DFT results

Crystal & Symmetry & Functional & Remark & Enthalpy of formation [eV atom⁻¹] & experiment \\
\hline
Li3CoO4 & Cmmm & PBEsol & not the ground state & -1.54 & - \\
Mg1 Se3 Te2 Zn4 & Cm & rev-vdW-DF2 & - & -0.67 & - \\
As5 B4 Ga1 & Cm & PET-MAD-S 1.6 (machine-learned potential) & - & -0.08 & - \\
Sc3PtIn2 & P4/mmm & MACE-MPA-0 (machine-learned potential) & - & -0.71 & - \\
K2 Na1 Sb1 & F-43m & RPA@r2SCAN & - & -0.53 & - \\
Cl1 F5 Ge2 & I4mm & HSE06 & - & -2.05 & - \\
Ag8 Hf1 Mg2 Ti1 & Immm & r2SCAN & - & -0.06 & - \\
ScZn3InO6 & R3m & r2SCAN+rVV10 & - & -2.16 & - \\
Ge1 Hf1 Li1 Rh1 & F-43m & HSE06 & - & -0.90 & - \\
Pd1 Y3 Zn2 & P-3m1 & OFR2 & - & -0.54 & - \\
Hf1 O4 Ti1 & I-4m2 & RPA@r2SCAN & - & -3.43 & Hf1 O4 Ti1 (orthorhombic alpha-PbO2 type, disordered, Pbcn): formation enthalpy = -2034 kJ/mol (powder, 298 K, oxide-melt solution calorimetry with tabulated oxide enthalpies) \\
N2 Sc3 & R-3m & PBEsol & - & -1.67 & - \\
Hf1 Mn4 Ti1 & F-43m & PET-OMat-S (machine-learned potential) & - & -0.30 & - \\
Sc5YO9 & P31m & SevenNet-0 (machine-learned potential) & - & -3.47 & - \\
Ca1 In2 La4 N2 Sr1 & I4/mmm & LDA & doubtful: it includes the strain energy of another functional's geometry & -0.92 & - \\
Al1 As1 In1 Sb1 & P222_1 & r2SCAN+D3(BJ) & doubtful: it includes the strain energy of another functional's geometry & -0.32 & - \\